Q: What does DFT-PBE give for L11 PtCo (remark: not the ground state)?
A: The formation enthalpy is 0.02 eV/atom.
Measurements on PtCo (P4/mmm) find a formation enthalpy of -25 kJ/mol (thermochemical compilation).

Q: What does PET-OMat-S (machine-learned potential) give for Au5Ag6In3 (space group P3m1)?
A: The formation enthalpy is 0.00 eV/atom.